potassium peroxydicarbonate (space group P21/c) / r²SCAN / ΔHf: -1.53 eV per atom
La4Yb (space group R-3m) / PBEsol with the coupling to phonons / Sommerfeld constant γ: 63.19 mJ/(mol K²)
Y3Ni3Ga (space group Cmcm) / r²SCAN+rVV10 / ΔHf: -0.49 eV per atom
PtTe (space group R-3m) / anisotropic Eliashberg theory in PBEsol / anisotropic Eliashberg Tc: 0.4 K [measured: superconducting temperature 0.57 K (by resistivity, susceptibility and heat capacity, on single crystals)]